Computed values

EAM (force field) gives orthorhombic TiCu2Ni3 (space group Imm2) a highest zone-center phonon frequency of the computed cell of 422.7 cm^-1 and a mixing energy relative to TiCu5 and TiNi5 in the F-43m structure of 30.45 meV per atom.

LDA predicts that a (010)-oriented surface of orthorhombic RbK2I3 (space group Immm) (10.7 Å film) (remark: doubtful: it includes the strain energy of another functional's geometry) has a surface energy per unit area of 0.13 J/m2.

r²SCAN predicts that a (100)-oriented surface of tetragonal Pt8Sb (space group I4/mmm) (8.4 Å film) has a ⟨d_NN⟩ of 2.665 Å, a film thickness (nucleus to nucleus) of 6.821 Å and a shortest interatomic distance of 2.634 Å.

r²SCAN+D3(BJ) gives a neutral vacant Cd site (site 1 of 2) in monoclinic CdZn3O4 (space group Pm) (32-atom cell) (remark: doubtful: the moment doesn't fit the electron count, so bands are partly filled on this k-mesh) a net spin magnetization integrated over the cell of 1.748 Bohr magnetons and a max. atomic spin moment m_s of 0.433 Bohr magnetons.

MACE-MPA-0 (machine-learned potential) gives a (001)-oriented surface of monoclinic Ag4Zn2Ga5 (space group C2/m) (12.6 Å film) a surface energy per unit area of 0.71 J/m2.

GAM gives the (001) surface of VNbO4 (space group C2/m) (18.7 Å film) a work function of 4.17 eV.

r²SCAN predicts that orthorhombic MgZn2CdO4 (space group Pmmm) has an orientationally averaged effective hole mass (harmonic average) of 1.752 m₀.

mTASK predicts that a neutral vacant O site (4-fold site) in rhombohedral LiNi2IO6 (space group R3) (40-atom cell) has a net spin magnetization integrated over the cell of 0.000 Bohr magnetons and a max. atomic spin moment m_s of 1.656 Bohr magnetons.

PBEsol predicts that a (100)-oriented surface of tetragonal AgIn4 (space group I4/m) (10.3 Å film) (remark: doubtful) has an electronic DOS in a window of about ±0.2 eV centered on the Fermi energy of 0.369 states/eV per atom.

In the lab, UAsS (P4/nmm) shows an ordered moment of 1.24 μB (for U, by neutron scattering). r²SCAN predicts that tetragonal UAsS (space group P4/nmm) has an electronic DOS in a window of about ±0.2 eV centered on the Fermi energy of 0.605 states/eV per atom, a spin polarisation in the vicinity of the Fermi level of 75.30 % and a max. atomic spin moment m_s of 2.509 Bohr magnetons.

r²SCAN predicts that rhombohedral Ca2Pt3Cu (space group R-3m) has an a of 5.475 Å and a lattice constant c of 12.49 Å.

r²SCAN+rVV10 predicts that a Cu dopant on a Ge site in tetragonal La4GeAs2 (space group I-42d) (1 in 4) has an energy of substitution of 2.38 eV.

PBEsol gives the (11-20) surface of LaPdGaAl (space group R3m) (6.4 Å film) an electronic DOS in a window of about ±0.2 eV centered on the Fermi energy of 0.901 states/eV per atom.

EV93 gives the (10-10) surface of LaAg2Zn (space group R-3m) (7.9 Å film) (remark: doubtful: the cells may differ in a second way, such as a distortion that only some of them made, so their differences needn't come from the stated change) an electronic DOS in a window of about ±0.2 eV centered on the Fermi energy of 0.788 states/eV per atom.

SCAN gives monoclinic YSc2InN4 (space group P2/m) a theoretical widest gap in the density of states around E_F of 1.215 eV and a theoretical E_LUMO − E_HOMO of 1.215 eV.

r²SCAN gives a Ga dopant on a Si site (site 1 of 3) in orthorhombic Y2FePt3Si4 (space group C222) (1 in 12) an a of 5.745 Å, a b-axis lattice constant of 5.747 Å, a lattice constant c of 10.05 Å, an average distance from the dopant site to its 4 nearest neighbors of 2.500 Å and a per-atom volume change ΔV/V_0 of 0.473 %.